DFT results

Compound  Space group  Theory  Result  experimental value
AgAlTe₂  Pmn2₁  HSE12  calculated band gap 0.87 eV  AgAlTe2 (I-42d): band gap = 2.35 eV
FeSi2  P4/mmm  PBEsol+DMFT  maximum long-time d-shell magnetic moment in the paramagnetic phase 0.171 μ_B; largest instantaneous d-shell moment m_inst 1.571 μ_B; quasi-particle mass in units of the bare band mass 1.341  -